Calculations on allabogdanite (Fe2P) (Pnma, orthorhombic) with DFT-r2SCAN yield a volume of 11 A^3/atom. Experiment gives Fe2P (P-62m) a volume of 11.42 Å³/atom (85 K, diffraction).
Calculations on triclinic BaIrO5 (P-1, triclinic) with DFT-r2SCAN yield a volume of 14 A^3/atom.
Calculations on a randomly substituted solid solution of Ni0.75Cu0.25Nb2O6 (Pbcn, orthorhombic) with r²SCAN+U yield a volume of 11 A^3/atom.
Calculations on Ca2LaN2 (R-3m) with r²SCAN+rVV10 yield a volume of 22 A^3/atom.
With DFT-r2SCAN, we obtain for a random alloy of Ta0.25Hf0.75B2 (P6/mmm) a volume of 10 A^3/atom.
Calculations on a random alloy of Ni1.5Fe1.5Ge (Pm-3m) with DFT-r2SCAN yield a volume of 12 A^3/atom.
With r²SCAN+rVV10, we obtain for orthorhombic Pb2HCl5 (Cmcm, orthorhombic) a volume of 32 A^3/atom.
With DFT-r2SCAN, we obtain for AgV2(P2O7)2 (P-1) a volume of 12 A^3/atom.
With r²SCAN+U, we obtain for a randomly substituted solid solution of LaV0.125Sc0.875O3 (Pnma, orthorhombic) a volume of 13 A^3/atom.
Calculations on a randomly substituted solid solution of Ca0.75La0.25Ni2Ge2 (I4/mmm, tetragonal) with DFT-r2SCAN yield a volume of 17 A^3/atom.
Calculations on tetragonal MgV2O4 (I41/a, tetragonal) with r²SCAN+U yield a volume of 11 A^3/atom. When MgV2O4 (Fd-3m) is measured, the volume is 10.66 Å³/atom (diffraction).
With DFT-r2SCAN, we obtain for 2H-CuScO2 (P63/mmc) a volume of 13 A^3/atom. When CuScO2 (P63/mmc) is measured, the volume is 12.79 Å³/atom (300 K, diffraction).